First-principles data

Crystal; Space group; System; Functional; Remark; Result; experiment
InCoMn2N; P4/mmm; -; HSE06; -; theoretical band gap E_g 0.00 eV; -
SnHgNa2Se4; I-42m; -; PBEsol; -; "density 5.703 g/cm³; mean nearest-neighbour distance 2.737 Å; cell parameter a 7.628 Å; lattice constant c 6.818 Å; mean Na-site bond distance (CN = 10) 3.294 Å"; -
C6H8Cl2N2Ni; P2/c; -; rVV10; -; wavenumber of the lowest-lying optical phonon at the Brillouin zone centre (negative if imaginary) 33.53 cm⁻¹; -
Li5AgO4; C2/m; -; r2SCAN; -; cell volume per atom 10.1 Å³/atom; -
InRu5Hf4; P4/mmm; -; HSE06; -; "C33 379.4 GPa; C44 94.62 GPa; VRH Poisson's ratio 0.269; polycrystalline longitudinal sound velocity 5.199 km s⁻¹; transverse sound velocity v_t of the polycrystalline aggregate 2.924 km s⁻¹; Debye temperature from elastic constants 378.8 K"; -
La2S2HF; Ama2; -; HSE06; -; cell volume per atom 18.8 Å³/atom; -
orthorhombic BaSi2; Pnma; +0.75% biaxial strain in the (010) plane; r2SCAN; -; "longest Si–X distance (X = first-shell neighbor) 2.414 Å; ε_⊥ (normal to the (010) plane) -0.500 %"; -
RuAsSe; P21; +2% equibiaxial strain in (001); HSE06; -; "cell parameter a 6.181 Å; unit-cell parameter b 6.177 Å; lattice constant c 6.118 Å; density 7.912 g/cm³; mean nearest-neighbour distance 2.437 Å; shortest center-to-vertex distance in the Se coordination polyhedron 2.410 Å"; unstrained RuAsSe (arsenopyrite type, P21/c): density = 8.11 g/cm³ (298 K, X-ray density)
Ta3GeN; Cmcm; -; r2SCAN; doubtful: it includes the strain energy of another functional's geometry; enthalpy of formation -0.69 eV/atom; -
Au5Mo3; Pmm2; -; HSE06; -; enthalpy of formation 0.21 eV/atom; -
PtSnHfSe6; P3m1; -; rev-vdW-DF2; -; cell volume per atom 24.1 Å³/atom; -
cubic potassium tantalate; -; strained +0.75% in shear between [110] and [001]; HSE06; -; "theoretical smallest direct gap 4.132 eV; energy relative to the unstrained structure 0.253 meV atom⁻¹; shear component of the stress tensor 0.825 GPa"; unstrained KTaO3 (Pm-3m): smallest direct gap = 4.35 eV (single crystal, spectroscopic ellipsometry)
OsMn5; Amm2; -; PBEsol; -; density of states N(E) averaged over approximately E_F ± 0.2 eV 1.200 states/eV per atom; -
CuInSe2; R-3m; -; PET-OMat-S (machine-learned potential); -; cell volume per atom 20.7 Å³/atom; CuInSe2 (I-42d): volume = 24.29 Å³/atom (diffraction)
InCdCu2Ag2Sc2; P-4m2; -; HSE06; without LO-TO splitting; highest phonon wavenumber at q = 0 (without LO–TO splitting) 216 cm⁻¹; -
C2H6Br5SeTa; Cmc21; -; vdW-DF-cx; -; cell volume per atom 18.9 Å³/atom; -